Calculated properties

With PBE+D3(BJ), we obtain for ordered Sr0.5Ca0.5F2 (P4/mmm, no. 123) an average volume per atom of 15.3 Å³ per atom.
Calculations on S-MgCuAl2 with LDA (remark: doubtful: it includes the strain energy of another functional's geometry) yield a heat of formation of -0.18 eV per atom. In experiments on it, the formation enthalpy is -63.22 kJ/mol, or -0.1638 eV/atom.
Calculations on a neutral vanadium-site vacancy in A15 trivanadium silicide (calculated in a cell of 32 atoms) with AM05 (remark: doubtful) yield a near-Fermi-level density of states (DOS, window half-width ≈ 0.4 eV) of 1.090 states/eV per atom.
With PBE, we obtain for a calcium orthoplumbate(010) slab (Pbam, no. 55) (slab thickness = 5.0 Å) a calculated minimum direct band gap of 1.796 eV.
Calculations on an ordered AlP0.5As0.5(11-20) slab (R3m, no. 160) (slab thickness = 9.9 Å) with PBEsol+D3(BJ) yield an E_vac − E_VBM of 5.42 eV.
With PBE, we obtain for Cd3Zn3Se3Te2S (Cm) a calculated band gap of 0.96 eV.
Calculations on a CdBe4S3Se2(11-20) slab (R3m, no. 160) (slab thickness = 3.6 Å) with HSE06 yield an E_vac − E_VBM of 7.00 eV.
Calculations on neutral Li on the Sb site in LiSbTe2 (R-3m, no. 166) (-1% biaxial epitaxial strain on (0001) (ordered-phase indexing), 28-atom simulation cell, elemental phases as reference) with PBE yield an energy of formation of -0.75 eV.
Calculations on a neutral As-site vacancy in Al3PAs2 (I-4m2, no. 119) (calculated in a cell of 54 atoms) with PBEsol yield an average nearest-neighbor outward relaxation at the defect site of -0.245 Å and a largest host-atom relaxation distance of 0.355 Å.
With r2SCAN, we obtain for neutral interstitial N in TaNbN (P31m, no. 157) (relative to the pure elements, supercell of 27 atoms) an energy of formation of -1.41 eV.
With PBE+D3(BJ), we obtain for InAlSeTe (Pm) an average volume per atom of 29.5 Å³ per atom.
Calculations on the (010) surface of AlTaO4 (Pbcn) (16.9 Å film) with PBE yield a CBM depth below vacuum of 3.71 eV.
Calculations on C substituting for N in willemite-II Si3N4 (I-43d) (6.25% C) with PBEsol yield a net spin magnetization integrated over the cell of 1 Bohr magnetons and a maximum local spin moment of 0.218 Bohr magnetons.
Calculations on LaNbO4 (I41/a) with TPSS yield a calculated minimum direct band gap of 4.311 eV. Experimentally, LaNbO4 (C2/c) has an optical gap of 4.35 eV (from a fit that allows for excitons, at an unstated temperature, by diffuse reflectance, on a powder).
With PET-OMat-S (machine-learned potential), we obtain for the (100) surface of WMoNi4 (C2/m) (11.4 Å film) a surface energy σ of 2.50 J/m².
Calculations on a neutral Li-on-Sb antisite in Li3Sb (Pm-3m) (32-atom cell) with r2SCAN yield an average nearest-neighbor outward relaxation at the defect site of 0.361 Å and a largest host-atom relaxation distance of 0.482 Å.